{"formula": "BaCaHfZrO6", "sg": "I-4", "xc": "DFT-HSE06", "computed bandgap energy [eV]": 5.4}
{"formula": "In3P2As", "sg": "P3m1, no. 156", "xc": "DFT (LDA)", "computed direct gap Eg,dir [eV]": 0.193}
{"formula": "ordered In0.5Ga0.5S", "sg": "P6_3mc, no. 186", "case": "+3% biaxial strain in (0001), no Poisson relaxation", "xc": "PBE+D3(BJ)", "directional harmonic mean hole mass ⟨1/mh*⟩⁻¹ [m_e]": 0.265, "energy difference ΔE with respect to the unstrained lattice [meV per atom]": 13.48, "avg. in-plane stress (+ = tension) [GPa]": 2.955}
{"formula": "MgBaOS", "sg": "R3m, no. 160", "xc": "DFT-PBEsol", "mean atomic volume [Å³ per atom]": 20}
{"formula": "trititanium aluminide", "sg": "P6_3/mmc, no. 194", "xc": "DFT-r2SCAN", "remark": "without LO-TO splitting", "highest-frequency Γ mode without LO–TO splitting [cm-1]": 319}
{"formula": "CdNiBa2C6", "sg": "Fm-3m, no. 225", "xc": "DFT (LDA)", "density of states within about 0.2 eV of the Fermi energy [states/eV per atom]": 1.217, "max. atomic spin moment ms [μ_B]": 0.000}
{"formula": "ordered Ge0.75Si0.25", "sg": "R3m, no. 160", "case": "shear strain of +3.6% between the [0001] and [11-20] directions", "xc": "DFT-PBE", "energy difference ΔE with respect to the unstrained lattice [meV per atom]": 4.318, "shear component of the stress tensor [GPa]": 1.663}
{"formula": "Sn2CGe", "sg": "P3m1, no. 156", "xc": "PET-OMat-S (machine-learned potential)", "bulk modulus K [GPa]": 63}
{"formula": "KMgH3", "sg": "Pm-3m", "case": "+1.5% biaxial strain in the (001) plane", "xc": "DFT-PBE", "remark": "without LO-TO splitting", "highest-frequency Γ mode without LO–TO splitting [cm-1]": 1190}
{"formula": "SrCaCr2Bi4", "sg": "P4mm", "xc": "rSCAN", "remark": "not the ground state", "near-EF spin polarization [%]": 69.38, "max. atomic spin moment ms [μ_B]": 3.897}
{"formula": "ordered Al0.5InGa0.5O3", "sg": "P-6m2, no. 187", "xc": "MACE-MPA-0 (machine-learned potential)", "lowest Γ-point phonon frequency excluding acoustic modes (imaginary reported as negative) [cm-1]": 86.29}
{"formula": "SnCdAg2", "sg": "P3m1, no. 156", "case": "+3% biaxial strain parallel to (10-10)", "xc": "r²SCAN+rVV10", "density of states within about 0.2 eV of the Fermi energy [states/eV per atom]": 0.333, "Fermi-surface average of vF [10⁵ m/s]": 9.737}
{"formula": "L12 titanium trialuminide", "sg": "Pm-3m, no. 221", "expt.": "a = 3.967 Å (metastable L1_2, AuCu3 type, made by mechanical alloying); TiAl3 (I4/mmm): density 3.371 g/cm³ (X-ray density)", "xc": "DFT-PBEsol", "crystal density [g/cm³]": 3.465, "mean nearest-neighbor separation [Å]": 2.795, "unit-cell parameter a [Å]": 3.952, "mean distance d_avg of the 12 nearest atoms from the Ti site [Å]": 2.795}
{"formula": "Sc5AlN6", "sg": "P-3m1", "xc": "WC", "remark": "doubtful: the gap is so narrow that the bands may be crossed or inverted", "computed direct gap Eg,dir [eV]": 1.102}
{"formula": "ordered PbHf0.5Ti0.5O3", "sg": "Fm-3m, no. 225", "case": "-1.5% biaxial strain parallel to (001)", "xc": "DFT (LDA)", "computed bandgap energy [eV]": 2.3}
{"formula": "B2NP", "sg": "P-6m2, no. 187", "xc": "PBE+D3(BJ)", "ΔEf [eV per atom]": 0.2}
{"formula": "ordered NaTa0.5Nb0.5O3", "sg": "Pmm2, no. 25", "xc": "DFT-PBE", "remark": "doubtful", "effective mass of electrons [m_e]": 0.43}
{"formula": "In6N5P", "sg": "P3m1, no. 156", "xc": "SCAN", "density of states within about 0.4 eV of the Fermi energy [states/eV per atom]": 0.056}
{"formula": "NbTa", "sg": "P4/mmm", "xc": "DFT-PBEsol", "computed bandgap energy [eV]": 0.0}
{"formula": "BC2N", "sg": "P222_1, no. 17", "case": "under 6 GPa pressure", "xc": "DFT-PBE", "static dielectric constant ε0": 7}
{"formula": "CoTi", "sg": "Pm-3m, no. 221", "xc": "DFT-PBE", "remark": "not the ground state; doubtful", "magnetic moment per atom [Bohr magnetons per atom]": 0.4}
{"formula": "Ga5In2P7", "sg": "R3m, no. 160", "case": "+3% uniaxial strain parallel to [1-100]", "xc": "PET-OMAD-S+D3(BJ) (machine-learned potential)", "energy difference ΔE with respect to the unstrained lattice [meV per atom]": 6.242, "uniaxial stress (tension positive) [GPa]": 3.163}
{"formula": "L12 PdCu3", "sg": "Pm-3m", "expt.": "PdCu3 (Fm-3m): band gap 0 eV (a metal, no gap)", "xc": "DFT (LDA)", "computed bandgap energy [eV]": 0.0}
{"formula": "ordered PtNiGe0.5Si1.5", "sg": "Pm, no. 6", "xc": "DFT-PBE", "remark": "doubtful: it includes the strain energy of another functional's geometry", "ΔEf [eV per atom]": -0.5}
{"formula": "Fe2BaP2O8", "sg": "P-1, no. 2", "case": "+0.8% uniaxial strain parallel to [010]", "xc": "DFT-r2SCAN", "lattice constant b [Å]": 4.832}
{"formula": "Hg3Cu7HfCa", "sg": "Pm, no. 6", "xc": "DFT-PBE", "computed bandgap energy [eV]": 0.0}
{"formula": "Zn5S3Te2", "sg": "R3m", "xc": "PET-OMat-S (machine-learned potential)", "elastic stiffness constant C44 [GPa]": 21.82, "polycrystalline Poisson's ratio ν (Hill average)": 0.294, "polycrystalline P-wave velocity [km/s]": 4.302, "S-wave velocity of the polycrystalline material [km/s]": 2.324, "elastic Debye temperature θD [K]": 268.4}
{"formula": "Fe3O4", "sg": "Fd-3m", "case": "+0.8% biaxial strain in the (110) plane", "expt.": "unstrained Fe3O4 (Fd-3m): volume 10.53 Å³/atom (10 K, diffraction)", "xc": "PET-OMat-S (machine-learned potential)", "remark": "not the ground state", "mean atomic volume [Å³ per atom]": 12}
{"formula": "α-germanium monoselenide", "expt.": "formation enthalpy -50.3 kJ/mol (298.15 K)", "xc": "SCAN", "remark": "doubtful: it includes the strain energy of another functional's geometry", "ΔEf [eV per atom]": -0.2}
{"formula": "Pt2Co3Re3", "sg": "Amm2, no. 38", "xc": "DFT-PBEsol", "remark": "doubtful", "density of states within about 0.2 eV of the Fermi energy [states/eV per atom]": 0.896}
{"formula": "CuPt-ordered InGaP2", "sg": "R3m", "case": "+2% biaxial strain in the (0001) plane, other dimensions held", "expt.": "unstrained Ga0.5In0.5P (CuPt-ordered, R3m): band gap 1.85 eV (298 K, ordered alloy, smallest gap observed)", "xc": "HSE06@PBE", "computed direct gap Eg,dir [eV]": 0.986}
{"formula": "HfZr5N6", "sg": "C2/m", "case": "+2% biaxial strain in the (100) plane", "xc": "DFT-r2SCAN", "density of states within about 0.4 eV of the Fermi energy [states/eV per atom]": 0.303}